DFT results

crystal  symmetry  system  experiment  functional  remark  result
Sn2SiGeO8  I-4m2, No. 119  -  -  SevenNet-0 (machine-learned potential)  -  isotropic shear modulus μ (Hill approximation) 77.69 GPa; E_Hill 204.3 GPa; elastic stiffness coefficient c11 312.7 GPa; elastic stiffness coefficient c12 71.68 GPa; elastic stiffness coefficient c13 129.8 GPa; elastic stiffness coefficient c33 395.6 GPa
HfTi2V2N5(110) surface  I4/mmm, No. 139  slab thickness = 6.3 Å  -  HSE06  -  work function φ 2.76 eV
Zn2SnGeN4  Pmn21, No. 31  substitutional P on the N site (P(N)) (site 1 of 3), substitution level 1/16  -  HSE06  -  calculated largest gap near EF 1.389 eV; calculated energy separation between the highest filled and lowest empty states 1.389 eV
TaNiCu  P-6m2, No. 187  -  -  PET-OMat-S (machine-learned potential)  without LO-TO splitting  highest phonon wavenumber at q = 0 (without LO–TO splitting) 273 cm-1
ScZnVO4  Imma, No. 74  substitutional S on the O site (S(O)) (next to 2 Sc, 1 V and 1 Zn), substitution level 1/16  -  PBEsol  -  density of states within about 0.4 eV of the Fermi energy 0.323 states/eV per atom; electron spin polarization in an energy window around EF 92.13 %; net spin magnetization integrated over the cell 7.993 Bohr magnetons; largest on-site spin moment 1.603 Bohr magnetons
BiTeSe4  P-1  -  -  r2SCAN-L  doubtful: it includes the strain energy of another functional's geometry  E_f -0.07 eV/atom
W5Ge4Si6  I4mm  -  -  PET-OMat-S (machine-learned potential)  -  incompressibility 194 GPa
HfMoN2(010) surface  Pnma, No. 62  slab thickness = 7.5 Å  -  r²SCAN  -  work function φ 3.96 eV
La2Rh3CuGa4  P-4m2, No. 115  substitutional Sn on the Ga site (Sn(Ga)) (site 2 of 3), substitution level 1/16  -  r2SCAN+SOC  -  density of states within about 0.4 eV of the Fermi energy 0.655 states/eV per atom
NiAgIn4  P4/mmm, No. 123  neutral Ni vacancy defect (Vac(Ni)), supercell size: 24 atoms  -  r²SCAN  -  mean outward displacement of first-shell atoms from the defect site 0.000 angstrom; maximum host-atom displacement 0.008 angstrom
HfFe4Al  F-43m, No. 216  substitutional vanadium on the Hf site, substitution level 1/4  -  AM05  doubtful: it includes the strain energy of another functional's geometry  substitution energy 1.17 eV
MnCoPt6  P4/mmm, No. 123  -  -  r2SCAN+rVV10  not the ground state  density of states within about 0.4 eV of the Fermi energy 0.730 states/eV per atom; electron spin polarization in an energy window around EF -2.67 %; largest on-site spin moment 4.171 Bohr magnetons
NbW2Mo8(100) surface  C2/m, No. 12  slab thickness = 5.6 Å  -  r²SCAN  -  work function φ 3.83 eV
LaFe2Si(11-20) surface  R3m, No. 160  slab thickness = 3.9 Å  -  HSE06  doubtful: it includes the strain energy of another functional's geometry  surface energy γ 1.30 J m-2
GeAs5  C2/m, No. 12  -  -  PBEsol+D3(BJ)  doubtful: it includes the strain energy of another functional's geometry  alloy formation energy referenced to the R-3m phases of germanium and arsenic -19.64 meV/atom
SrPd2Ge2  I4/mmm  -  a = 4.42, c = 10.104 Å (powder XRD)  r²SCAN  -  a 4.392 angstrom; unit cell dimension c 10.32 angstrom
Al  -  slab cut parallel to the (0001) plane, roughly 14 Å in thickness, outermost Al sites occupied by In  -  r²SCAN  -  calculated VBM–CBM gap 0.00 eV
SiO2  Pnnm, No. 58  substitutional Ga on the Si site (Ga(Si)), substitution level 1/16  -  HSE06  -  a 5.085 angstrom; lattice constant b 8.836 angstrom; unit cell dimension c 8.761 angstrom; doped-site bond distance d_avg, averaged over the 4 nearest neighbours 1.817 angstrom; relative change in volume per atom 1.444 %
K2SiH6(11-20) surface  P-3m1, No. 164  slab thickness = 7.9 Å  -  r2SCAN+D4  -  VBM depth below vacuum 3.99 eV
ZrCu5Al7  C2, No. 5  neutral Cu antisite on the Al site (Cu(Al)) (next to 6 Al and 4 Cu), 26-atom simulation cell, with respect to the elemental phases  -  HSE06  doubtful: it includes the strain energy of another functional's geometry  formation enthalpy -0.49 eV
Y2TaPt4Ge3  C222, No. 21  -  -  HSE12s  -  density of states within about 0.4 eV of the Fermi energy 0.440 states/eV per atom
Zr3Au2In  P4/mmm  neutral Zr vacancy (next to 4 Au, 4 In and 4 Zr), 24-atom cell  -  PBEsol  -  density of states within about 0.4 eV of the Fermi energy 0.937 states/eV per atom
ZrTi3N  Pm-3m, No. 221  neutral Ti antisite on the Zr site (Ti(Zr)), 35-atom simulation cell, with respect to the elemental phases  -  r2SCAN+SOC  doubtful: it includes the strain energy of another functional's geometry  formation enthalpy -0.26 eV
ZrNi4P2(001) surface  P42/mnm, No. 136  slab thickness = 3.5 Å  -  PBEsol  -  density of states within about 0.2 eV of the Fermi energy 0.932 states/eV per atom
NiC4N2H8O4  C2/m, No. 12  two-dimensional (2D) nanosheet, 2-layer stack  -  PBEsol  -  largest on-site spin moment 1.574 Bohr magnetons
WAl12  Im-3, No. 204  substitutional Li on the Al site (Li(Al)), substitution level 1/48  -  HISS  -  density of states within about 0.4 eV of the Fermi energy 0.283 states/eV per atom
Hf2TiCrC4  C2/m, No. 12  -  -  HSE12s  -  net magnetic moment μ 0.26 Bohr magnetons per atom
CuAgHPS4  P1, No. 1  -  -  PET-OMat-S (machine-learned potential)  -  incompressibility 31 GPa
K2HfH6  P-62m, No. 189  -  -  r²SCAN  -  E_f -0.43 eV/atom
CdPbSn2Be2Se6  Pm, No. 6  -  -  PET-OMat-S (machine-learned potential)  -  incompressibility 28 GPa
Ba4AsSe2  P21/m, No. 11  neutral Se antisite on the As site (Se(As)), 28-atom simulation cell, with respect to the elemental phases  -  r²SCAN  -  formation enthalpy -0.93 eV
Rb3PtH5  P4/mbm, No. 127  substitutional Ga on the Pt site (Ga(Pt)), substitution level 1/4  -  r2SCANh  -  calculated largest gap near EF 3.003 eV; calculated energy separation between the highest filled and lowest empty states 0.459 eV; net spin magnetization integrated over the cell 1 Bohr magnetons; largest on-site spin moment 0.042 Bohr magnetons